* AlN, strained +0.75% in shear between [0001] and [1-100]: r²SCANh computed VBM–CBM gap 5.71 eV; vs expt.: unstrained AlN (adamantine, P63mc): band gap 6.2 eV (300 K)
* CoHf2V3 in R-3m, -2% [11-20] uniaxial strain: optPBE-vdW computed VBM–CBM gap 0.00 eV
* α-Zn2V2O7 in C2/c, +3% biaxial strain in the (001) plane, other dimensions held: r²SCAN0 computed VBM–CBM gap 5.19 eV
* CuPt4 in I4/mmm: BEEF-vdW computed VBM–CBM gap 0.00 eV
* ordered Ga0.5Al0.5BP2 in Amm2, in the unit cell of GaAlB2As4: HSE06 computed VBM–CBM gap 1.77 eV
* Heusler LuPd2Sn, strained +2.25% in shear between [001] and [110]: r²SCAN computed VBM–CBM gap 0.00 eV; vs expt.: unstrained LuPd2Sn (Fm-3m): band gap 0 eV (a metal, no gap)
* RhInO4 in P21/c: HSE06 (remark: doubtful: a missing or small moment may come from starting with too little spin, or none) computed VBM–CBM gap 0.46 eV
* BiCaCd in I4/mmm: BEEF-vdW computed VBM–CBM gap 0.00 eV
* GeO6SeSr in P312: r²SCAN computed VBM–CBM gap 3.52 eV
* TaW in Cmm2: HSE06 computed VBM–CBM gap 0.00 eV
* CoGaIrZn in F-43m: GGA-PBEsol computed VBM–CBM gap 0.00 eV
* Hf4RhZr in P4/mmm: HISS computed VBM–CBM gap 0.00 eV
* AsLa3PSe in C2/c: HSE06 computed VBM–CBM gap 0.00 eV
* Ga4AlP2BiSb2 in Cm: GGA-PBEsol (remark: doubtful: the gap is so narrow that the bands may be crossed or inverted) computed VBM–CBM gap 0.09 eV
* Au2S3Si in Cmc21: LDA+SOC computed VBM–CBM gap 1.19 eV
* ordered Cd0.25Zn0.75Se0.75Te0.25 in Pmm2, +1.2% [010] uniaxial strain: HSE06 computed VBM–CBM gap 1.75 eV